compound & space group & case & theory & remark & formation energy [eV/atom] & measured \\
\hline
Hg2Ga2Se3Te & P3m1 & - & MACE-MPA-0 (machine-learned potential) & doubtful: it includes the strain energy of another functional's geometry & -0.23 & - \\
TbNi2O4 & Cmcm & - & PBE+U & - & -2.09 & - \\
In2AsSb & P-4m2 & - & PET-OMAD-S (machine-learned potential) & - & 0.02 & - \\
GaAlPSb & Pmm2 & - & LDA & doubtful: it includes the strain energy of another functional's geometry & -0.25 & - \\
Na2Mn3AsO8 & R-3m & - & PBE+U & - & -1.93 & - \\
InCuSnBi & P3m1 & - & WC & doubtful: it includes the strain energy of another functional's geometry & 0.06 & - \\
Y4Ni9Ge5 & R-3m & - & PBE & - & -0.56 & - \\
Cd3Zn2S3Se2 & R3m & - & LDA & doubtful: it includes the strain energy of another functional's geometry & -0.68 & - \\
MnC2O6 & P21/c & spins ferromagnetic & revTPSS & doubtful: it includes the strain energy of another functional's geometry & -1.30 & - \\
CoPdSi2 & P4/mmm & - & PBE & doubtful: it includes the strain energy of another functional's geometry & -0.27 & - \\
Ni3Pd & Fm-3m & - & PET-OMat-S (machine-learned potential) & - & 0.11 & - \\
SrNi2S3O9 & P21 & - & PBE+U & - & -1.80 & - \\
Sc6VTe2 & P-62m & - & SCAN & doubtful: it includes the strain energy of another functional's geometry & -0.59 & - \\
MoSSe & P-3m1 & - & PBE & doubtful: it includes the strain energy of another functional's geometry & -0.76 & - \\
InTaSe4 & P-6m2 & - & LDA & doubtful: it includes the strain energy of another functional's geometry & -0.41 & - \\
TaNbO4 & I41md & - & r2SCAN & doubtful: it includes the strain energy of another functional's geometry & -2.75 & - \\
MgAg2SiS4 & Pmn21 & - & PBE & - & -0.66 & - \\
platinum diarsenide & Pa-3 & - & PBE+D3(BJ) & - & -0.53 & formation enthalpy = -175.7 kJ/mol (powder, 298 K, torsion effusion decomposition pressures) \\
Ba7CaPb8O24 & Pm-3m & - & PBEsol & doubtful: it includes the strain energy of another functional's geometry & -1.75 & - \\
tau-Hf2Co21B6 & - & - & PBE & - & -0.30 & - \\
YAgO2 & P-6m2 & P-6m2 symmetry prior to optimization & WC & - & -2.12 & - \\
Cu2NCl & C2 & - & r2SCAN & doubtful: it includes the strain energy of another functional's geometry & 0.25 & - \\
Al3B5N8 & P3m1 & - & PET-OMat-S (machine-learned potential) & doubtful: it includes the strain energy of another functional's geometry & -0.58 & - \\
lithium indium diselenide & P-4m2 & - & PBEsol & - & -0.83 & - \\
Al5P3As2 & R3m & - & PBE & - & -0.58 & - \\
Ni4GeSi3 & P21/m & - & PBEsol & - & -0.53 & - \\
W2MoSnS8 & P-6m2 & - & LDA & doubtful: it includes the strain energy of another functional's geometry & -0.79 & - \\
PdCu4Al4Sn & Cm & - & PBEsol & - & -0.29 & - \\
Ru5Co4Ni & P4/mmm & - & PBEsol & doubtful & 0.33 & - \\
GaAl2BSb4 & Pmm2 & - & PBEsol & - & 0.13 & - \\
ZrWGe & Ima2 & - & MS2 & doubtful: it includes the strain energy of another functional's geometry & -0.24 & - \\
PrV4Mn4Co4 & I4/mmm & - & PBE & - & -0.07 & - \\